Ag (Fm-3m, No. 225) | r²SCAN+rVV10 (remark: doubtful) | average DOS within approximately ±0.4 eV of the Fermi level 0.301 states/eV per atom
CoCuAl2 (Cmmm, No. 65) | DFT (PBE) | calculated VBM–CBM gap 0.00 eV
ordered Mg0.5Zn0.5O (R-3m, No. 166), indium substitutional on zinc (In_Zn), 1 in 7 | r2SCAN meta-GGA | calculated widest DOS gap near the Fermi level EF 2.638 eV | calculated HOMO-LUMO energy gap ΔEHL 0.000 eV; vs measured: Mg0.5Zn0.5O (alloy): band gap = 4.5 eV (film)
D022 VNi3(100), 3.5 Å film | r2SCAN meta-GGA | work function Φ 4.87 eV
MoC(110) (F-43m, No. 216), 6.6 Å film | DFT (PBEsol) | average DOS within approximately ±0.2 eV of the Fermi level 0.602 states/eV per atom
Sn3S2Se4 (C2/m) | HSE06@PBE | calculated VBM–CBM gap 1.16 eV
TiCoSi(10-10) (P-62m, No. 189), 20.9 Å film | DFT-LDA | calculated VBM–CBM gap 0.00 eV
Fe3Co2Ni (P2/m, No. 10) | DFT (PBE) | average DOS within approximately ±0.4 eV of the Fermi level 0.942 states/eV per atom | spin polarisation in the vicinity of the Fermi level -66.47 % | maximum spin magnetic moment on a single atom 2.809 μB
Hf2Pd, film with its surfaces parallel to the (100) planes, about 8 Å thick, with Au for the outermost Pd | DFT (PBEsol) | calculated VBM–CBM gap 0.00 eV
MgZn2O3 (P3m1, No. 156), neutral interstitial hydrogen (H_i), 36-atom cell, from the pure elements | SevenNet-0 (machine-learned potential) | formation energy 1.12 eV
GeBi2Te4, neutral tellurium vacancy (V_Te) (3-fold site) in a sheet, 28-atom cell | DFT (PBE) | vertical height h between the lowest and highest atoms 11.00 Å | average outward relaxation of the first-neighbor shell around the defect -0.085 Å | maximum change in position of a host atom 0.143 Å
Nb3Sb (Pm-3n) | SevenNet-0 (machine-learned potential) | formation enthalpy -0.23 eV/atom
In3PAsSb(11-20) (P3m1, No. 156), 4.4 Å film | DFT (PBE) | calculated lowest direct bandgap 1.790 eV
LaLuO3 (P-3m1, No. 164), neutral oxygen vacancy (V_O) (12-fold site), 30-atom cell, from the pure elements | SevenNet-0 (machine-learned potential) | formation energy 6.16 eV
IrTe2(10-11) (P-3m1, No. 164), 8.6 Å film | DFT-LDA | work function Φ 5.03 eV; vs measured: IrTe2 (P-3m1): work function = 5.3 eV (single crystal, (001) face, 298 K, photoemission secondary-electron edge)
SnSi7Ge3C5 (Cm, No. 8) | MACE-MPA-0 (machine-learned potential) | B0 116 GPa
2H delafossite CuInO2(11-20), 6.7 Å film | PBEsol+D3 | EA 4.49 eV
khatyrkite (Al2Cu) | DFT (PBE) | volume 15.0 A^3/atom; vs measured: volume = 14.96 Å³/atom (diffraction)
zinc-blende InSb(110) (F-43m, No. 216), 7.0 Å film | DFT (PBE) | surface energy σ 0.37 J/m^2
ordered SnS0.5Se1.5 (Pm, No. 6) | MACE-MPA-0+D3(BJ) (machine-learned potential) | volume 24.8 A^3/atom
Cs4PdNiSb4(010) (C2/m, No. 12), 7.6 Å film | DFT (PBE) (remark: doubtful: the cells may differ in a second way, such as a distortion that only some of them made, so their differences needn't come from the stated change) | valence band maximum below the vacuum level 2.26 eV
In3AsSb2 (P3m1, No. 156) | DFT-LDA (remark: doubtful: it includes the strain energy of another functional's geometry) | formation enthalpy -0.12 eV/atom
BiSbTe3, tin substitutional on antimony (Sn_Sb) in a sheet, 1 in 4 | HSE03 (remark: doubtful) | work function Φ 5.01 eV
SnGe (F-43m) | DFT (PBE) | average DOS within approximately ±0.4 eV of the Fermi level 0.078 states/eV per atom | mixing enthalpy (reference states: Ge and Sn, both in space group Fd-3m) 28.43 meV/atom